Computed values

Calculations on NaBrF2 in R-3m (at 5 GPa) with SCAN+rVV10 yield a volume of 16 Å³ per atom.
Calculations on Mn3AlTe6 in Pm (at 4.5 GPa) with SevenNet-0 (machine-learned potential) yield a volume of 22 Å³ per atom.
With DFT-PBEsol, we obtain for Mg5S3Se2 in Cm a volume of 24 Å³ per atom.
With r2SCAN+D4, we obtain for C13H10P4O5 in C2, #5 (remark: doubtful: the cell isn't fully relaxed) a volume of 12 Å³ per atom.
With DFT-PBEsol, we obtain for Sc6Cu2ZnAg3 in I4mm, #107 a volume of 18 Å³ per atom.
With hybrid DFT (HSE06), we obtain for Mg2Hg3Zn2S7 in R3m, #160 a volume of 23 Å³ per atom.
Calculations on NbGe in Immm, #71 with PET-MAD-S 1.6 (machine-learned potential) yield a volume of 17 Å³ per atom.
Calculations on Al2Ni in Pnma, #62 with DFT-PBEsol yield a volume of 13 Å³ per atom.
Calculations on ZrCoSi in Pnma (-1.5% biaxial strain in the (100) plane) with HISS yield a volume of 14 Å³ per atom.
Calculations on MgCdZn2Te4 in Amm2 with DFT-PBEsol yield a volume of 31 Å³ per atom.
With PET-OMat-S (machine-learned potential), we obtain for Sc2MnMoO6 in R3 a volume of 12 Å³ per atom.
With PET-OMat-S (machine-learned potential), we obtain for Y3TiCo8 in R3m, #160 (at 5 GPa) a volume of 14 Å³ per atom.
With DFT-PBEsol, we obtain for Rb2GeSb2 in Ibam, #72 a volume of 39 Å³ per atom.
With DFT (r2SCAN), we obtain for Ta2MnIn in P4/mmm, #123 a volume of 17 Å³ per atom.
Calculations on CdSe in Fm-3m, #225 (uniaxial [001] strain of +0.75%) with OFR2 yield a volume of 23 Å³ per atom. Experimentally, unstrained CdSe (P63mc) has a volume of 28.05 Å³/atom (diffraction).
Calculations on Hf2NbS5Te in Cm with rev-vdW-DF2 yield a volume of 22 Å³ per atom.
With PET-OMat-S (machine-learned potential), we obtain for Co2Pt2NiAl in C2/m, #12 (uniaxial [001] strain of -3%) a volume of 13 Å³ per atom.
Calculations on orthorhombic BaSi2 ((010) plane strained biaxially by -1.5%) with DFT-PBEsol yield a volume of 27 Å³ per atom. As measured, unstrained BaSi2 (Pnma) has a volume of 29.03 Å³/atom (diffraction).
Calculations on Co2Ru4Ni6Cu3 in C2/m, #12 (uniaxial [010] strain of -0.75%) with DFT-PBEsol yield a volume of 11 Å³ per atom.
With PET-OMAD-S (machine-learned potential), we obtain for CsIn3 in I-4m2, #119 a volume of 35 Å³ per atom. Experiment gives it a volume of 34.77 Å³/atom (diffraction).
With hybrid DFT (HSE06), we obtain for Ta3VCrN5 in R3m a volume of 10 Å³ per atom.
With DFT-PBEsol, we obtain for MgCd3TeSe3 in Cm, #8 a volume of 29 Å³ per atom.
Calculations on GaAl3P2Sb2 in Cm (+3% biaxial strain in the (001) plane) with PET-OMat-S (machine-learned potential) yield a volume of 26 Å³ per atom.
Calculations on spinel CdIn2O4 in Fd-3m (at 4 GPa) with DFT (r2SCAN) yield a volume of 14 Å³ per atom. Measurements on CdIn2O4 (Fd-3m) at ambient pressure find a volume of 13.75 Å³/atom (diffraction).
Calculations on Co in P4132 (-2.4% biaxial strain in the (001) plane) with MACE-MPA-0 (machine-learned potential) yield a volume of 11 Å³ per atom. In the lab, unstrained Co (Fm-3m) shows a volume of 11.13 Å³/atom (diffraction).
Calculations on Y6PbGe3Si4 in P1 (-1.5% biaxial strain in the (001) plane) with DFT (r2SCAN) yield a volume of 22 Å³ per atom.
With DFT-PBEsol, we obtain for BaCu2Si in Pmmn, #59 a volume of 21 Å³ per atom.
Calculations on V2WO8 in Cmm2, #35 with DFT (r2SCAN) yield a volume of 13 Å³ per atom.
Calculations on CO2 in P42/mnm (at 4 GPa) with r2SCAN+D3(BJ) yield a volume of 11 Å³ per atom. When CO2 (Pa-3) at ambient pressure is measured, the volume is 14.82 Å³/atom (150 K, diffraction).
With DFT (r2SCAN), we obtain for Cr6FeCoB4 in Amm2, #38 a volume of 9 Å³ per atom.
With DFT-PBEsol, we obtain for Li2PbPH in Cmcm, #63 a volume of 15 Å³ per atom.
With MACE-MPA-0+D3(BJ) (machine-learned potential), we obtain for C3H5AuClN in P21/m, #11 (at 1 GPa) a volume of 12 Å³ per atom.